Simulation summary

SCAN run on CaPbC2O6 (R-3, No. 148) finished: E_onset (α = 10 μm⁻¹) = 4.714 eV, R(589 nm) = 9.343 %, index of refraction n for 589 nm light = 1.881, extinction coefficient at 589 nm = 0.000, index of refraction n for 193 nm light = 2.034, extinction coefficient at 193 nm = 0.857
r2SCAN run on B20 RuGe (P213), +0.75% uniaxial strain along [001] finished: E_onset (α = 10 μm⁻¹) = 0.787 eV, R(589 nm) = 54.14 %, index of refraction n for 589 nm light = 5.091, extinction coefficient at 589 nm = 2.703, index of refraction n for 193 nm light = 2.598, extinction coefficient at 193 nm = 2.648
HSE06 run on Ti3Si4C7 (R3m, No. 160), at a pressure of 4.5 GPa finished: E_onset (α = 10 μm⁻¹) = 1.993 eV, R(589 nm) = 36.38 %, index of refraction n for 589 nm light = 3.881, extinction coefficient at 589 nm = 0.759, index of refraction n for 193 nm light = 2.199, extinction coefficient at 193 nm = 1.630
TM run on Li5AgO4 (C2/m, No. 12) finished: E_onset (α = 10 μm⁻¹) = 2.191 eV, R(589 nm) = 26.43 %, index of refraction n for 589 nm light = 3.098, extinction coefficient at 589 nm = 0.225, index of refraction n for 193 nm light = 1.476, extinction coefficient at 193 nm = 0.796
MS2 run on ZnSiP2 (Pna2_1, No. 33) finished: E_onset (α = 10 μm⁻¹) = 3.004 eV, R(589 nm) = 29.70 %, index of refraction n for 589 nm light = 3.395, extinction coefficient at 589 nm = 0.000, index of refraction n for 193 nm light = 1.763, extinction coefficient at 193 nm = 2.691; vs measured: ZnSiP2 (I-42d): refractive index 3.06 (at 900 nm, in the basal plane, 300 K)
PBEsol run on ZnO (P3m1, No. 156), uniaxial strain ε = -1.2% along [11-20] finished: E_onset (α = 10 μm⁻¹) = 2.534 eV, R(589 nm) = 13.98 %, index of refraction n for 589 nm light = 2.096, extinction coefficient at 589 nm = 0.401, index of refraction n for 193 nm light = 2.071, extinction coefficient at 193 nm = 0.614; vs measured: unstrained ZnO (hexagonal, P63mc): refractive index 2.02 (anisotropic)
GW (G0W0@PBE) run on tetragonal BiOBr (P4/nmm, No. 129), -1.5% biaxial strain parallel to (001) finished: E_onset (α = 10 μm⁻¹) = 4.862 eV, R(589 nm) = 17.35 %, index of refraction n for 589 nm light = 2.428, extinction coefficient at 589 nm = 0.000, index of refraction n for 193 nm light = 3.149, extinction coefficient at 193 nm = 2.116; vs measured: BiOBr (layered BiOBr, P4/nmm): refractive index 2.2 (nanostructure, at 1550 nm, in the basal plane, spectral ellipsometry)
r2SCAN run on ZnGa2S2TeSe (P1, No. 1), uniaxial [001] strain of +1.6%, laterally clamped finished: E_onset (α = 10 μm⁻¹) = 2.756 eV, R(589 nm) = 25.40 %, index of refraction n for 589 nm light = 3.031, extinction coefficient at 589 nm = 0.050, index of refraction n for 193 nm light = 2.164, extinction coefficient at 193 nm = 2.127
MS1 run on NaBaAgHfS4 (P-42c, No. 112) finished: E_onset (α = 10 μm⁻¹) = 3.020 eV, R(589 nm) = 18.74 %, index of refraction n for 589 nm light = 2.524, extinction coefficient at 589 nm = 0.079, index of refraction n for 193 nm light = 1.914, extinction coefficient at 193 nm = 1.455
HSE06 run on ordered Mg2Sn0.25Si0.75O4 (Pm, No. 6) finished: E_onset (α = 10 μm⁻¹) = 5.840 eV, R(589 nm) = 5.898 %, index of refraction n for 589 nm light = 1.641, extinction coefficient at 589 nm = 0.000, index of refraction n for 193 nm light = 1.839, extinction coefficient at 193 nm = 0.234
HSE06 run on NaZrPO5 (C2/c), +1.2% biaxial strain in the (001) plane finished: E_onset (α = 10 μm⁻¹) = 6.385 eV, R(589 nm) = 7.119 %, index of refraction n for 589 nm light = 1.728, extinction coefficient at 589 nm = 0.000, index of refraction n for 193 nm light = 2.405, extinction coefficient at 193 nm = 0.185
HSE06 run on K2H4CoTe2O10 (P-1) finished: E_onset (α = 10 μm⁻¹) = 2.164 eV, R(589 nm) = 29.98 %, index of refraction n for 589 nm light = 3.396, extinction coefficient at 589 nm = 0.276, index of refraction n for 193 nm light = 1.686, extinction coefficient at 193 nm = 0.525
GW (G0W0@HSE06) run on andalusite (Al2SiO5), at a pressure of 4 GPa finished: E_onset (α = 10 μm⁻¹) = 10.05 eV, R(589 nm) = 4.528 %, index of refraction n for 589 nm light = 1.541, extinction coefficient at 589 nm = 0.000, index of refraction n for 193 nm light = 1.618, extinction coefficient at 193 nm = 0.000; vs measured: Al2SiO5 (andalusite, Pnnm) at ambient pressure: refractive index 1.638 (at 589 nm, mean over optical directions)
PBE0 run on Ag2HgSiS4 (Pmn2_1, No. 31), -3% biaxial strain parallel to (001) finished: E_onset (α = 10 μm⁻¹) = 3.591 eV, R(589 nm) = 18.43 %, index of refraction n for 589 nm light = 2.505, extinction coefficient at 589 nm = 0.000, index of refraction n for 193 nm light = 2.677, extinction coefficient at 193 nm = 1.335
r2SCAN+rVV10 run on ordered Ga0.5Al0.5Se (P-6m2, No. 187) finished: E_onset (α = 10 μm⁻¹) = 3.076 eV, R(589 nm) = 23.89 %, index of refraction n for 589 nm light = 2.911, extinction coefficient at 589 nm = 0.060, index of refraction n for 193 nm light = 1.801, extinction coefficient at 193 nm = 2.271
r2SCAN+D3(BJ) run on N (C222_1, No. 20) finished: E_onset (α = 10 μm⁻¹) = 8.909 eV, R(589 nm) = 2.951 %, index of refraction n for 589 nm light = 1.415, extinction coefficient at 589 nm = 0.000, index of refraction n for 193 nm light = 1.553, extinction coefficient at 193 nm = 0.000; vs measured: N2 (solid): refractive index 1.22 (4 K)
OFR2 run on InSeBr (P3m1, No. 156) finished: E_onset (α = 10 μm⁻¹) = 2.590 eV, R(589 nm) = 24.43 %, index of refraction n for 589 nm light = 2.950, extinction coefficient at 589 nm = 0.117, index of refraction n for 193 nm light = 1.606, extinction coefficient at 193 nm = 1.706
r2SCAN+D3(BJ) run on AuCl3 (P2_1/c, No. 14), +0.75% biaxial strain parallel to (001) finished: E_onset (α = 10 μm⁻¹) = 1.887 eV, R(589 nm) = 27.76 %, index of refraction n for 589 nm light = 2.828, extinction coefficient at 589 nm = 1.002, index of refraction n for 193 nm light = 1.730, extinction coefficient at 193 nm = 0.481
PBEsol+D3(BJ) run on chalcopyrite MgSiP2 (I-42d, No. 122) finished: E_onset (α = 10 μm⁻¹) = 2.674 eV, R(589 nm) = 32.45 %, index of refraction n for 589 nm light = 3.647, extinction coefficient at 589 nm = 0.046, index of refraction n for 193 nm light = 1.510, extinction coefficient at 193 nm = 2.612
PBE0-1/3 run on Zn3Se2Te (I-4m2, No. 119), uniaxial strain ε = +3% along [100] finished: E_onset (α = 10 μm⁻¹) = 4.263 eV, R(589 nm) = 18.07 %, index of refraction n for 589 nm light = 2.479, extinction coefficient at 589 nm = 0.000, index of refraction n for 193 nm light = 3.091, extinction coefficient at 193 nm = 1.232
BEEF-vdW run on Ta2O5 (Pnma, No. 62) finished: E_onset (α = 10 μm⁻¹) = 3.785 eV, R(589 nm) = 16.11 %, index of refraction n for 589 nm light = 2.341, extinction coefficient at 589 nm = 0.000, index of refraction n for 193 nm light = 2.011, extinction coefficient at 193 nm = 1.207; vs measured: Ta2O5 (phase not stated): refractive index 2.27 (at 488 nm)
PBEsol run on CaAg2S2 (P-3m1, No. 164), at a pressure of 20 GPa finished: E_onset (α = 10 μm⁻¹) = 2.965 eV, R(589 nm) = 27.66 %, index of refraction n for 589 nm light = 3.197, extinction coefficient at 589 nm = 0.249, index of refraction n for 193 nm light = 1.998, extinction coefficient at 193 nm = 1.718
TPSS run on ordered HfSi0.5Ge0.5O4 (I-4m2, No. 119) finished: E_onset (α = 10 μm⁻¹) = 5.618 eV, R(589 nm) = 11.98 %, index of refraction n for 589 nm light = 2.059, extinction coefficient at 589 nm = 0.000, index of refraction n for 193 nm light = 2.653, extinction coefficient at 193 nm = 1.031
mTASK run on Pb2SnTi3O9 (Cmmm, No. 65) finished: E_onset (α = 10 μm⁻¹) = 3.618 eV, R(589 nm) = 20.68 %, index of refraction n for 589 nm light = 2.668, extinction coefficient at 589 nm = 0.000, index of refraction n for 193 nm light = 2.428, extinction coefficient at 193 nm = 1.563
PBEsol run on Hg2BiSbO6 (R-3, No. 148) finished: E_onset (α = 10 μm⁻¹) = 2.018 eV, R(589 nm) = 32.39 %, index of refraction n for 589 nm light = 3.448, index of refraction n for 193 nm light = 2.014, extinction coefficient at 193 nm = 1.092
B3LYP run on chalcopyrite ZnSnP2 (I-42d) finished: E_onset (α = 10 μm⁻¹) = 2.769 eV, R(589 nm) = 30.98 %, index of refraction n for 589 nm light = 3.503, extinction coefficient at 589 nm = 0.156, index of refraction n for 193 nm light = 2.004, extinction coefficient at 193 nm = 2.874
DD-PBE0 run on Mg3Al2P4 (C2/c), at 6 GPa finished: E_onset (α = 10 μm⁻¹) = 3.260 eV, R(589 nm) = 27.55 %, index of refraction n for 589 nm light = 3.210, extinction coefficient at 589 nm = 0.001, index of refraction n for 193 nm light = 1.885, extinction coefficient at 193 nm = 2.982
r2SCAN run on CuAu-type In0.5Ga0.5As finished: E_onset (α = 10 μm⁻¹) = 1.837 eV, R(589 nm) = 39.75 %, index of refraction n for 589 nm light = 4.153, extinction coefficient at 589 nm = 1.010, index of refraction n for 193 nm light = 1.223, extinction coefficient at 193 nm = 2.569
r2SCAN run on SrN6 (P2_1/m, No. 11) finished: E_onset (α = 10 μm⁻¹) = 4.769 eV, R(589 nm) = 11.69 %, index of refraction n for 589 nm light = 2.039, extinction coefficient at 589 nm = 0.000, index of refraction n for 193 nm light = 1.075, extinction coefficient at 193 nm = 2.536
B3LYP run on cubic antiperovskite Ca3GeO (Pm-3m), at 4 GPa finished: E_onset (α = 10 μm⁻¹) = 1.417 eV, R(589 nm) = 33.50 %, index of refraction n for 589 nm light = 3.334, extinction coefficient at 589 nm = 1.127, index of refraction n for 193 nm light = 1.176, extinction coefficient at 193 nm = 2.006
r2SCAN+rVV10 run on HfSn2PtS8 (P3m1), +1.2% biaxial strain in the (0001) plane finished: E_onset (α = 10 μm⁻¹) = 2.005 eV, R(589 nm) = 33.79 %, index of refraction n for 589 nm light = 3.670, extinction coefficient at 589 nm = 0.604, index of refraction n for 193 nm light = 2.422, extinction coefficient at 193 nm = 1.752
HSE06+D3(BJ) run on Sb2S3 (P2_1/m, No. 11) finished: E_onset (α = 10 μm⁻¹) = 1.864 eV, R(589 nm) = 46.87 %, index of refraction n for 589 nm light = 5.067, extinction coefficient at 589 nm = 1.155, index of refraction n for 193 nm light = 1.364, extinction coefficient at 193 nm = 2.021; vs measured: Sb2S3 (Pnma): refractive index 3.308 (at 1550 nm, crystalline state, ellipsometry)